Computed values

Compound & Space group & Case & Functional & Remark & Calculated smallest direct gap [eV] & experiment \\
\hline
ordered Cd₀.₅Hg₀.₅Br₂ & - & nanosheet, uniaxial strain of +3.2% in the sheet plane, transverse to the shortest primitive vector, no Poisson relaxation & PBE & - & 2.109 & - \\
ZnBe₃SSe₃ & R3m, #160 & - & PBEsol0 & - & 4.079 & - \\
Al₃As₂Sb & Imm2, #44 & sheared by +1.12% between the [100] and [001] axes & B3LYP & - & 2.553 & - \\
CaCO₃ & Pnma, #62 & at the lattice parameters of PbCO₃ & PBEsol & - & 3.976 & - \\
MgCdGe2O4 & P4mm & - & LDA & - & 1.036 & - \\
TaScO₄ & Pnc2, #30 & +0.8% [001] uniaxial strain & HSE06+D3(BJ) & - & 5.231 & - \\
BAsO₄ & I4̄, #82 & at the lattice parameters of BPO₄ & HSE06 & - & 6.698 & - \\
Cd4Se2STe & Pmm2 & - & HSE06@PBE & - & 1.094 & - \\
Cu2Sc2S3Se & C2 & at 1.5 GPa & r2SCANh & - & 2.155 & - \\
C₃Si & P4̄m2, #115 & ε_biax = +2% in the (001) plane & GW (G0W0@PBE) & - & 2.645 & - \\
HfO₂ & Pca2₁, #29 & - & PBEsol0 & - & 6.988 & HfO2 (monoclinic, P21/c): smallest direct gap 5.61 eV (powder, 300 K, diffuse reflectance) \\
ZnSe & P6₃mc, #186 & at the lattice parameters of ZnS & HSE06@PBE & - & 2.922 & unstrained ZnSe (F-43m): band gap 2.7 eV (bulk) \\
cubic ZrBaO₃ & - & external pressure of 6 GPa & GLLB-SC & - & 6.364 & ZrBaO3 (cubic perovskite, Pm-3m) at ambient pressure: smallest direct gap 5.3 eV (Gamma-Gamma) \\
InSbSTe2 & R3m & - & HSE06@PBE & doubtful: the step to a band edge, which was taken from another method's bands, may not hold here & 0.485 & - \\
PtS₂ & - & nanosheet, at the lattice parameters of PtSe₂ & PBE & - & 1.443 & - \\
Ga4PN3 & P-43m & - & PBE0 & - & 1.304 & - \\
zinc-blende InP & F4̄3m, #216 & -1% [110] uniaxial strain & GW (G0W0@LDA) & - & 0.981 & unstrained InP (sphalerite, F-43m): band gap 1.35 eV (at Γ) \\
Cu₅Ag₃O₄ & C2, #5 & - & HSE06 & - & 1.655 & - \\
BaPbO2 & Pma2 & - & revTPSS & - & 1.708 & - \\
ordered Ge₀.₇₅Si₀.₂₅ & P6̄m2, #187 & +2% strain along [0001], no Poisson relaxation & r2SCAN+rVV10 & - & 0.660 & - \\
ordered Hf₀.₇₅Zr₀.₂₅O₂ & Amm2, #38 & -1.6% [010] uniaxial strain & LDA & - & 4.422 & - \\
ZrSn₂S₆ & - & nanosheet, at the lattice parameters of Sn₂GeS₆ & PBE & - & 1.203 & - \\
LaRbS₂ & R3̄m, #166 & ε_biax = -2% in the (0001) plane & PBEsol & - & 2.646 & - \\
ordered Ge₁.₅Si₁.₅N₄ & Cc, #9 & ε_biax = +2% in the (010) plane & PBE & - & 2.984 & - \\
Sn₂Li₂O₅ & Ccc2, #37 & +0.5% [010] uniaxial strain & PBEsol & - & 1.936 & - \\
rutile (TiO₂) & - & +2.4% [001] uniaxial strain & GW (G0W0@PBE) & - & 2.955 & unstrained TiO2 (rutile, P42/mnm): smallest direct gap 3.2 eV \\
TiAl₂SrO₆ & R32, #155 & - & PW91 & - & 1.941 & - \\
Pt₃InAgO₈ & R3m, #160 & - & PBE0@PBE & - & 3.186 & - \\
Na4BaS2Cl2 & P4/mmm & - & PBE & - & 2.431 & - \\
YScO3 & P3m1 & - & GW (G0W0@LDA) & - & 5.993 & - \\
ordered Hf₀.₂₅Zr₀.₇₅S₂ & P4̄3m, #215 & - & HSE06@PBE & - & 2.104 & - \\
ordered Ta₁.₅Nb₀.₅O₅ & Pm, #6 & ε_biax = -1.6% in the (001) plane & r²SCAN & - & 2.869 & - \\